Mn2AlB2 MAB phase, under uniaxial strain of -0.8% in the [100] direction; PET-OMat-S (machine-learned potential); volume per atom: 9.0 Å³/atom; vs lab value: unstrained Mn2AlB2 (Cmmm): volume 9.35 Å³/atom (diffraction)
LaMoSb3 (space group No. 57), at the lattice parameters of LaCrSb3; r2SCAN meta-GGA; electronic density of states near the Fermi level (within about 0.4 eV): 0.561 states/eV per atom